At the HSE06@PBE level, orthorhombic N2SiZn in Pna21 (15 GPa) shows a calculated Eg^dir of 5.713 eV.
At the HSE06@PBE level, O3SiZn in Ibam shows a calculated Eg^dir of 5.462 eV.
According to PBEsol, HfKLaO6Sn in P4mm ((001) plane strained biaxially by +1.2%) has a calculated Eg^dir of 3.122 eV.
At the B3PW91 level, Cd3SeTe2 in P3m1 shows a calculated Eg^dir of 1.256 eV.
According to HSE06@PBE, In2Ga6Se5S3 in P3m1 has a calculated Eg^dir of 1.439 eV.
According to PBEsol, ordered Cd0.5Zn0.5C2N2S2 in I-4 ((001) plane strained biaxially by -2.4%) has a calculated Eg^dir of 3.663 eV.
At the HSE06@PBE level, Ba2OTe in R-3m shows a calculated Eg^dir of 2.350 eV. In experiments on Ba2OTe (P4/nmm), the optical gap is 3.0 eV (approximate value).
According to PBE, orthorhombic CaCl2 in Pnnm has a calculated Eg^dir of 5.474 eV. In the lab, it shows a band gap of 10.5 eV (single crystal, XPS and quantum yield).
At the PBE0@PBE level, Ga2AlN3 in Cm (+1.5% biaxial strain in the (001) plane, other dimensions held) shows a calculated Eg^dir of 4.088 eV. As measured, Ga2AlN3 (alloy, P63mc) has a band gap of 4.09 eV (film, photoluminescence peak).
At the GFN1-xTB (tight binding) level, C4HfSi3 in P3m1 (1.5 GPa) shows a calculated Eg^dir of 1.324 eV.
At the HSE06@PBE level, KS2Y in R-3m shows a calculated Eg^dir of 4.206 eV.
At the PBE+D4 level, Cd8SSeTe6 in Pmm2 shows a calculated Eg^dir of 0.457 eV.